{"compound": "Ruddlesden-Popper Ba2SnO4", "space_group": "I4/mmm", "system": "+1.5% biaxial strain in the (001) plane", "method": "HSE06@PBE", "calculated smallest direct gap [eV]": 4.568}
{"compound": "CuGaSTe", "space_group": "R3m", "method": "PET-MAD-S 1.6+D3(BJ) (machine-learned potential)", "remark": "without LO-TO splitting", "top optical phonon [cm⁻¹]": 387}
{"compound": "WSi2", "space_group": "P6/mmm", "method": "DFT-PBE", "volume [Å³ per atom]": 13.9, "expt.": "WSi2 (I4/mmm): volume = 13.48 Å³/atom (diffraction)"}
{"compound": "Ba2ZrHfO6", "space_group": "Fm-3m", "method": "DFT-r2SCAN", "density [g/cm³]": 7.255, "mean distance to the nearest neighbour [Å]": 2.258, "lattice constant a [Å]": 8.370, "mean distance from the Ba site to its 12 nearest neighbours [Å]": 2.959}
{"compound": "rock-salt HfC", "space_group": "Fm-3m", "method": "DFT-r2SCAN", "remark": "without LO-TO splitting", "top optical phonon [cm⁻¹]": 421}
{"compound": "Ba3TaPb2O9", "space_group": "P4/mmm", "method": "DFT-PBEsol", "density of states within about 0.4 eV of the Fermi level [states/eV per atom]": 0.069}
{"compound": "rock-salt TiN", "space_group": "Fm-3m", "method": "revPBE", "density of states within about 0.2 eV of the Fermi level [states/eV per atom]": 0.433, "mean Fermi velocity [10⁵ m/s]": 6.932}
{"compound": "Al4P3", "space_group": "R-3m", "method": "DFT (LDA)", "energy of formation [eV per atom]": -0.32}
{"compound": "potarite (PdHg)", "space_group": "P4/mmm", "system": "+1.5% biaxial strain in the (001) plane", "method": "WC", "volume [Å³ per atom]": 17.2, "expt.": "unstrained PdHg (P4/mmm): volume = 16.95 Å³/atom (diffraction)"}
{"compound": "ZrWC2", "space_group": "P-6m2", "method": "DFT-r2SCAN", "volume [Å³ per atom]": 11.8}
{"compound": "CuAlCl4", "space_group": "Cmmm", "method": "PBE+D3(BJ)", "remark": "doubtful", "hole mass (harmonic mean over directions) [m_e]": 2.359}
{"compound": "InGaPSb", "space_group": "P2221", "method": "MACE-MPA-0 (machine-learned potential)", "energy of formation [eV per atom]": -0.18}